In$_{5}$GaP$_{3}$As$_{3}$ in Cm by LC-ωPBE => theoretical widest gap in the density of states around E$_{F}$ 5.688 eV, theoretical gap between the highest occupied and lowest unoccupied levels 5.688 eV
ordered Sc$_{1.5}$Al$_{1.5}$NO$_{3}$ in C2/m, Mn$_{Sc}$ (4-fold site), 1 in every 6 substituted by r2SCAN+rVV10 => theoretical widest gap in the density of states around E$_{F}$ 1.655 eV, theoretical gap between the highest occupied and lowest unoccupied levels 0.804 eV
Sn3Ge3Se2Te4 in P1, Sb substituting for Ge (site 3 of 3), 1 in 6 by DFT-LDA => theoretical widest gap in the density of states around E$_{F}$ 0.317 eV, theoretical gap between the highest occupied and lowest unoccupied levels 0.000 eV
MgCoF4 in Cmmm, O substituting for F (next to 1 Co and 2 Mg), under +1% of biaxial strain in the (001) plane ({001} on the underlying tetragonal axes), 12.5% O by HISS (remark: doubtful) => theoretical widest gap in the density of states around E$_{F}$ 3.820 eV
CaZnTeO$_{5}$ in C2/c by r2SCAN+D3(BJ) => theoretical widest gap in the density of states around E$_{F}$ 2.731 eV, theoretical gap between the highest occupied and lowest unoccupied levels 2.731 eV
MgY$_{2}$GeO$_{6}$ in R$\bar{3}$ by hybrid DFT (HSE06) => theoretical widest gap in the density of states around E$_{F}$ 6.768 eV, theoretical gap between the highest occupied and lowest unoccupied levels 6.768 eV
PNF$_{2}$ in Cmc2$_{1}$, Ge$_{P}$, 1 in every 8 substituted by TPSSh => theoretical widest gap in the density of states around E$_{F}$ 5.098 eV, theoretical gap between the highest occupied and lowest unoccupied levels 1.129 eV, net μ$_{spin}$ per cell 1 Bohr magnetons, maximum local spin moment 0.555 Bohr magnetons
SbAsS3 in Pnma, Se substituting for S (2-fold site), 1 in 24 by HSE06+D3(BJ) => theoretical widest gap in the density of states around E$_{F}$ 1.709 eV, theoretical gap between the highest occupied and lowest unoccupied levels 1.709 eV; vs observed: SbAsS3 (amorphous): optical gap = 1.87 eV (film, 298 K, indirect allowed Tauc fit, after 532 nm laser illumination, optical transmission)
La2GeI2 in R-3m by r2SCAN-L => theoretical widest gap in the density of states around E$_{F}$ 0.557 eV, theoretical gap between the highest occupied and lowest unoccupied levels 0.557 eV
ordered MoSSe$_{0.75}$Te$_{0.25}$ in Cm, Te$_{Mo}^{0}$ (site 1 of 4), 24-atom supercell by PBEsol0 (remark: doubtful) => theoretical widest gap in the density of states around E$_{F}$ 1.050 eV, theoretical gap between the highest occupied and lowest unoccupied levels 1.050 eV
nickel metasilicate in C2/c, V$_{O}^{0}$ (site 3 of 3), 40-atom supercell by DD-RSH-CAM => theoretical widest gap in the density of states around E$_{F}$ 6.175 eV, theoretical gap between the highest occupied and lowest unoccupied levels 6.175 eV, net μ$_{spin}$ per cell 16 Bohr magnetons, maximum local spin moment 1.862 Bohr magnetons
ordered LiMg$_{0.5}$Cd$_{0.5}$Bi in P$\bar{4}$m2, Be$_{Mg}$, 1 in every 4 substituted by HISS => theoretical widest gap in the density of states around E$_{F}$ 0.586 eV, theoretical gap between the highest occupied and lowest unoccupied levels 0.586 eV
Sc$_{2}$In$_{3}$GaN$_{6}$ in Pm by B3LYP => theoretical widest gap in the density of states around E$_{F}$ 1.800 eV, theoretical gap between the highest occupied and lowest unoccupied levels 1.800 eV
kyanite (Al$_{2}$SiO$_{5}$), Fe$_{Si}$ (site 2 of 2), 1 in every 4 substituted by hybrid DFT (HSE06) => theoretical widest gap in the density of states around E$_{F}$ 2.589 eV, theoretical gap between the highest occupied and lowest unoccupied levels 1.779 eV, net μ$_{spin}$ per cell 4 Bohr magnetons, maximum local spin moment 3.450 Bohr magnetons; vs observed: undoped Al2SiO5 (kyanite, P-1): band gap = 9.4 eV (300 K, normal-incidence specular reflectance)
KHBr$_{2}$ in P6$_{3}$/mmc, H$_{i}^{0}$, 32-atom supercell by HISS => theoretical widest gap in the density of states around E$_{F}$ 3.079 eV, theoretical gap between the highest occupied and lowest unoccupied levels 2.598 eV, net μ$_{spin}$ per cell 1 Bohr magnetons, maximum local spin moment 0.429 Bohr magnetons
barium zinc oxysulfide in Pca2$_{1}$, S$_{i}^{0}$, 32-atom supercell by hybrid DFT (HSE06) => theoretical widest gap in the density of states around E$_{F}$ 3.239 eV, theoretical gap between the highest occupied and lowest unoccupied levels 3.239 eV; vs observed: undoped BaZnOS (Cmcm): band gap = 3.9 eV (powder, diffuse reflectance)